Simulation summary

crystal; space group; experiment; method; result
PdMgNa₂H₆; P4/mmm; -; r²SCAN; "plasma frequency ω_p 4.22 eV; root mean square (RMS) electron velocity on the Fermi surface 9.65 ×10⁵ m/s; ρ_0 × λ 27.4 ×10⁻¹⁶ Ω m²; ω_p,min 0.76 eV; largest intraband plasma frequency 5.15 eV; ρλ product along the best axis 18.5 ×10⁻¹⁶ Ω m²"
Pd2AgZn3; P4/mmm; -; r²SCAN; "4d orbital population per Pd atom (occupied states) 9.6; occupied Pd 4d band centre relative to E_F -3.40 eV; 4d orbital population per Ag atom (occupied states) 9.9; occupied Ag 4d band centre relative to E_F -5.42 eV; 3d orbital population per Zn atom (occupied states) 10; occupied Zn 3d band centre relative to E_F -7.64 eV"
KH2PO4; P21; volume 12.29 Å³/atom (293 K, diffraction); r²SCAN; V/N 12.1 Å3/atom
SnHf₃CN; P3̄m1; -; r²SCAN; "ε_2^inter(3 eV) 14; ε_2^inter(5 eV) 8.2"
Ti₃Si; Pm3̄m; -; r²SCAN; "spectral reflectance R(λ) at 450 nm 52 %; spectral reflectance R(λ) at 550 nm 55 %; spectral reflectance R(λ) at 633 nm 50 %; spectral reflectance R(λ) at 650 nm 49 %"
colusite CrCu₁₃Ge₃S₁₆; -; -; r²SCAN; "shortest Cr–S bond length 2.19 Å; shortest Ge–S bond length 2.25 Å; shortest Cu–S bond length 2.26 Å"
zirconium titanate (ZrTiO₄); I4₁md; -; r²SCAN; "m_e* (DOS) 6.8 mₑ; CB effective density of states at 300 K 4.4e+20 cm^-3; energy distance from the lowest conduction band to the next 0.00 eV; effective mass of a hole (m*_h) 2.0 mₑ; valence-band density-of-states effective mass 2.1 mₑ; effective DOS N_v (T = 300 K) 7.5e+19 cm^-3"
HoTl₂NaI₆; R3; -; r2SCAN+rVV10 shifted to the HSE06 gap; "static index of refraction (electronic only) 2.10; electronic dielectric constant 4.41; n at 589 nm 2.20; long-wavelength Δn 0.048; birefringence at 589 nm 0.059; Abbe number 16"
GaZr₂C MAX phase; -; -; r²SCAN; "Fermi-level DOS projected onto Zr 4d orbitals (per eV per Zr atom) 0.46; Fermi-level DOS projected onto Ga 4s orbitals (per eV per Ga atom) 0.022; Fermi-level DOS projected onto Ga 4p orbitals (per eV per Ga atom) 0.16; Fermi-level DOS projected onto C 2p orbitals (per eV per C atom) 0.039"
Ga₄Cu₂PdSr; R3̄m; -; r²SCAN; "unscreened Drude plasma energy 5.48 eV; minimum unscreened plasma energy over polarizations 1.78 eV; energy of the lowest-lying plasmon 13.06 eV; localized surface plasmon resonance quality factor −ε_1/ε_2 at 633 nm 0.29; solar absorptance of an opaque sample 36 %; daylight transmittance of a 10 nm film 33 %"
Ag6Si2O7; C2/m; volume 14.11 Å³/atom (diffraction); r²SCAN; V/N 14.2 Å3/atom
Al₇Mo₄Ce₄C₃; P1̄; -; r²SCAN; "shortest Mo–C bond length 2.07 Å; shortest Ce–C bond length 2.54 Å; nearest-neighbour Al–Al distance 2.74 Å; shortest Ce–Al bond length 3.20 Å"
La₆NTe₅; C2/m; -; r2SCAN+rVV10; "spectral reflectance R(λ) at 450 nm 25 %; spectral reflectance R(λ) at 550 nm 19 %; spectral reflectance R(λ) at 633 nm 15 %; spectral reflectance R(λ) at 650 nm 15 %"
PtRhSc₂; P4/mmm; -; r²SCAN; "mean Bader atomic volume of scandium 10.1 Å^3; mean Bader atomic volume of rhodium 23.4 Å^3; mean Bader atomic volume of platinum 25.0 Å^3"
V₂Cu₃PbO₈Cl₂; Ibam; density 4.81 g/cm³ (leningradite, single crystal, measured specific gravity); r²SCAN; "rigidity modulus 37.3 GPa; Young's modulus of elasticity 98.7 GPa; Poisson coefficient 0.32; mass per unit volume 5.03 g/cc; bulk modulus −V(∂P/∂V) 91.1 GPa; universal anisotropy 0.32"
AuNiCa₄; C2/c; -; r²SCAN; magnetization M 0.00 μB/atom